Cu-Al compound CuAl3 [C2/m]; PBEsol; lattice parameter along the a axis 8.982 Å; lattice parameter b 2.800 Å; unit-cell edge length c 4.781 Å; mass density 4.070 g cm⁻³; average nearest-neighbor distance 2.651 Å; ∠(a, c) of the conventional cell 101.3 °
InGa3Se3S [P3m1], I substituting for Se (site 1 of 3), 1 in 12; PBE+D3(BJ); lattice parameter along the a axis 3.828 Å; unit-cell edge length c 16.08 Å; average nearest-neighbor distance at the 3-coordinate dopant site 2.783 Å; per-atom volume change ΔV/V0 1.529 %
WMo3S4Te4 [P3m1]; rVV10; lattice parameter along the a axis 3.405 Å; unit-cell edge length c 26.57 Å
NbAs2 [I4/mmm]; PBE+D3(BJ); lattice parameter along the a axis 3.393 Å; unit-cell edge length c 8.458 Å
Hf2SSeTe2 [Cm]; PBE+D3(BJ); lattice parameter along the a axis 14.22 Å; lattice parameter b 3.744 Å; unit-cell edge length c 6.528 Å
copper silver aluminum selenide (CuAgAl2Se4) [I-4]; PBEsol; lattice parameter along the a axis 5.716 Å; unit-cell edge length c 11.10 Å
rock salt titanium nitride [Fm-3m], O_N, x_O = 6.25%; PBE; lattice parameter along the a axis 4.253 Å; average nearest-neighbor distance at the 6-coordinate dopant site 2.230 Å; per-atom volume change ΔV/V0 0.379 %
zinc blende ZnS [F-43m], Se_S, substitution level 1/16; PBEsol; lattice parameter along the a axis 5.375 Å; average nearest-neighbor distance at the 4-coordinate dopant site 2.415 Å; per-atom volume change ΔV/V0 0.929 %
Al-Cu compound AlCu [R-3m]; PBEsol; lattice parameter along the a axis 2.749 Å; unit-cell edge length c 12.21 Å; mass density 5.641 g cm⁻³; average nearest-neighbor distance 2.581 Å; minimum distance between any two atoms 2.581 Å [experiment: AlCu (body-centered orthorhombic): density 5.13 g/cm³]
magnesium cadmium oxide (Mg4CdO5) [Immm]; PBEsol; lattice parameter along the a axis 3.040 Å; lattice parameter b 4.359 Å; unit-cell edge length c 15.39 Å; mass density 4.717 g cm⁻³; average nearest-neighbor distance 2.102 Å; mean nearest-neighbour (NN) distance of magnesium for a coordination number of 6 2.145 Å
InAlSeTe [P3m1], Sb_Se (next to 3 Al), x_Sb = 25%; rev-vdW-DF2; lattice parameter along the a axis 4.104 Å; unit-cell edge length c 16.98 Å; average nearest-neighbor distance at the 3-coordinate dopant site 2.659 Å; per-atom volume change ΔV/V0 1.511 %
TaNbO5 [Pm]; PBEsol; lattice parameter along the a axis 3.841 Å; lattice parameter b 3.855 Å; unit-cell edge length c 6.773 Å
MoSeTe [P3m1]; rev-vdW-DF2; lattice parameter along the a axis 3.418 Å; unit-cell edge length c 27.07 Å; mass density 7.334 g cm⁻³; average nearest-neighbor distance 2.611 Å; avg. interlayer spacing 6.769 Å
Sn3SSeTe [P3m1]; r2SCAN; lattice parameter along the a axis 4.274 Å; unit-cell edge length c 10.80 Å
lanthanum yttrium lutetium oxide (La2YLuO6) [P3m1]; PBE; lattice parameter along the a axis 3.794 Å; unit-cell edge length c 11.94 Å; mass density 7.115 g cm⁻³; average nearest-neighbor distance 2.337 Å; minimum distance between any two atoms 2.202 Å
cotunnite-type barium hydride; PBEsol; lattice parameter along the a axis 6.694 Å; lattice parameter b 4.120 Å; unit-cell edge length c 7.757 Å; mass density 4.326 g cm⁻³; average nearest-neighbor distance 2.639 Å; minimum distance between any two atoms 2.568 Å [experiment: a = 6.792, b = 4.168, c = 7.858 Å (diffraction, on the paper's own axes), density 4.21 g/cm³ (298 K)]
pyrochlore calcium pyroniobate, Zr_Nb, substitution level 1/8; PBEsol; lattice parameter along the a axis 10.43 Å; average nearest-neighbor distance at the 6-coordinate dopant site 2.069 Å; per-atom volume change ΔV/V0 0.605 %
InGaSeTe [P1]; PBE+D3(BJ); lattice parameter along the a axis 4.038 Å; lattice parameter b 7.053 Å; unit-cell edge length c 8.902 Å
zinc aluminum hafnium nitride (ZnAl4HfN6) [Cm]; PBEsol; lattice parameter along the a axis 5.578 Å; lattice parameter b 9.669 Å; unit-cell edge length c 5.035 Å; ∠(a, c) of the conventional cell 90.06 °
Cd3SeTe2 [P3m1], P substituting for Se (site 2 of 2), 1 in 6; r2SCAN; lattice parameter along the a axis 4.503 Å; unit-cell edge length c 22.41 Å; average nearest-neighbor distance at the 4-coordinate dopant site 2.526 Å; per-atom volume change ΔV/V0 -0.899 %
Pb2SSe [P4/nmm], As_S, x_As = 12.5%; PBEsol; lattice parameter along the a axis 4.240 Å; unit-cell edge length c 12.01 Å; average nearest-neighbor distance at the 6-coordinate dopant site 2.961 Å; per-atom volume change ΔV/V0 -0.382 %
Cd2ZnSeTe2 [P3m1]; PBEsol; lattice parameter along the a axis 4.393 Å; unit-cell edge length c 10.80 Å; mass density 5.745 g cm⁻³; average nearest-neighbor distance 2.639 Å; minimum distance between any two atoms 2.625 Å
W-Mo compound W2Mo5 [C2/m]; PBEsol; lattice parameter along the a axis 9.414 Å; lattice parameter b 4.432 Å; unit-cell edge length c 5.200 Å; mass density 13.04 g cm⁻³; average nearest-neighbor distance 2.713 Å; ∠(a, c) of the conventional cell 95.69 °
tungsten aluminum nitride (WAlN2) [P3m1]; PBEsol; lattice parameter along the a axis 2.971 Å; unit-cell edge length c 5.772 Å; mass density 8.988 g cm⁻³; average nearest-neighbor distance 1.894 Å; minimum distance between any two atoms 1.841 Å